crystal  symmetry  case  theory  remark  result  experimental value
beta-TeO₃  -  Ti replacing Te, 1 of 8 replaced  LDA  -  computed widest gap near the Fermi level 1.492 eV; computed gap between filled and empty levels 0.000 eV  undoped TeO3 (VF3-type rhombohedral (phase I, beta-TeO3), R-3c): band gap 3.25 eV (powder)
K₂PuCl₆  C2/m  F replacing Cl (2-fold site), 1 of 24 replaced  LC-ωPBE  doubtful  computed widest gap near the Fermi level 8.889 eV; computed gap between filled and empty levels 8.889 eV  -
CsZnInCl₆  P312  neutral F interstitial, 27-atom supercell  HSE06  doubtful  computed widest gap near the Fermi level 2.366 eV  -
cubic BaSnO₃  Pm-3m  Ru replacing Sn, 1 of 8 replaced  HSE06  doubtful  computed widest gap near the Fermi level 1.626 eV  undoped BaSnO3 (perovskite, Pm-3m): band gap 3.1 eV
SrAl₂S₄  Cccm  -  RS-DDH  -  computed widest gap near the Fermi level 5.661 eV; computed gap between filled and empty levels 5.661 eV  -
Fr₂MnCl₄  I4/mmm  neutral vacant Mn site, 28-atom supercell  LC-ωPBE  doubtful  computed widest gap near the Fermi level 6.515 eV  -
CsHF  C2/m  neutral vacant F site, 24-atom supercell  HSE06  -  computed widest gap near the Fermi level 5.771 eV; computed gap between filled and empty levels 0.616 eV; net spin moment of the cell 1 μB; largest spin moment on one atom 0.024 μB  -
4H-SnS2  P63mc  As substituting for Sn, 1 in 8  PBE0  doubtful  computed widest gap near the Fermi level 0.507 eV; net spin moment of the cell 0.500 μB; largest spin moment on one atom 0.057 μB  undoped SnS2 (4-layer polytype, P63mc): band gap 2.22 eV (optical absorption)
CaH₂O₂  P2₁/c  neutral vacant O site (5-fold site), 40-atom supercell  HSE06  -  computed widest gap near the Fermi level 5.523 eV; computed gap between filled and empty levels 5.523 eV  -
MgLa2PtO6  P21/c  Ca substituting for Mg, 1 in 4  DD-RSH-CAM  -  computed widest gap near the Fermi level 5.027 eV; computed gap between filled and empty levels 5.027 eV  -
BaSr₂Sc₂O₆  I4/mmm  Mg replacing Sr, 1 of 6 replaced  HISS  -  computed widest gap near the Fermi level 4.016 eV; computed gap between filled and empty levels 4.016 eV  -
Ag₂CdSnS₄  I-42m  -  PBEsol+D3  -  computed widest gap near the Fermi level 0.336 eV; computed gap between filled and empty levels 0.336 eV  -